{"compound": "cinnabar HgTe", "method": "PET-MAD-S 1.6 (machine-learned potential)", "V/N [A^3/atom]": 33.3, "expt.": "HgTe (F-43m): volume = 33.85 Å³/atom (diffraction)"}
{"compound": "sodium lanthanum lead oxide NaLaPb2O6", "space_group": "Amm2, #38", "method": "PBEsol", "cell parameter a [Å]": 8.545, "lattice constant b [Å]": 5.884, "c [Å]": 5.999, "calculated density [g/cm^3]": 7.403, "mean nearest-neighbor separation [Å]": 2.188}
{"compound": "Sn5SiGe6", "space_group": "P3m1, #156", "method": "SevenNet-0+D3(BJ) (machine-learned potential)", "V/N [A^3/atom]": 27.4}
{"compound": "WHfS2Te2", "space_group": "P-6m2, #187", "system": "under biaxial strain of -2% in the (0001) plane", "method": "rev-vdW-DF2", "V/N [A^3/atom]": 22.8}
{"compound": "molybdenum boride MoB2", "space_group": "P6/mmm, #191", "system": "keeping the VB2 lattice", "method": "PET-MAD-S 1.6 (machine-learned potential)", "bulk modulus B0 [GPa]": 457, "expt.": "MoB2 (P6/mmm): bulk modulus = 317 GPa (powder, synchrotron XRD in a diamond anvil cell to 32.1 GPa)"}
{"compound": "InGa4P4Sb", "space_group": "R3m, #160", "system": "-1% uniaxial strain parallel to [0001]", "method": "PBEsol", "average transverse strain [%]": 0.211}
{"compound": "indium gallium antimonide InGaSb2", "space_group": "Cm, #8", "system": "Cm configuration, 56% heteroatomic pairs", "method": "r2SCANh", "remark": "doubtful: it includes the strain energy of another functional's geometry", "relative energy vs. the Cm ordering with 39% heteroatomic pairs [meV per atom]": -2.814}
{"compound": "yttrium nickel manganese oxide Y2NiMnO6", "space_group": "P-6m2, #187", "method": "LDA", "remark": "doubtful", "DOS within ~0.2 eV of EF [states/eV per atom]": 0.256, "spin polarisation of the electronic states near the Fermi level [%]": 30.15}